compound; space group; case; expt.; method; remark; result
SnZr2CGe2; #119; -; -; DFT-r2SCAN; -; mean density of states in a window of roughly ±0.2 eV centred on EF 0.386 states/eV per atom
KBiO2; #166; external pressure of 5 GPa; -; DFT-r2SCAN; -; change in cell volume -5.600 %
ZrNb3; #65; -; -; DFT-PBE; -; "mean density of states in a window of roughly ±0.2 eV centred on EF 1.596 states/eV per atom; average vF 3.583 10⁵ m/s"
Sc3In2Al3N8; #12; -; -; DFT-PBEsol; -; heat of formation -1.13 eV per atom
domeykite (copper(I) arsenide); -; uniaxial strain ε = -1.5% along [001]; unstrained Cu3As (I-43d): volume 13.91 Å³/atom (diffraction); PET-OMAD-S (machine-learned potential); -; V/N 13.4 A^3/atom
MnCoP; P-62m; -; -; MACE-MPA-0 (machine-learned potential); without LO-TO splitting; top zone-centre optical mode 392 1/cm
CrMoN2; P-3m1; P-3m1 order with 62% unlike pairs; -; DFT-PBE; doubtful; maximum local spin moment 0.647 Bohr magnetons
spinel trigermanium tetranitride; -; -; shear modulus 141 GPa (γ, spinel, nanoindentation); SevenNet-l3i5 (machine-learned potential); -; "Hill shear modulus 136.9 GPa; Young's modulus E in the Hill approximation 339.4 GPa; total energy with respect to the P63/m structure 114.2 meV/atom"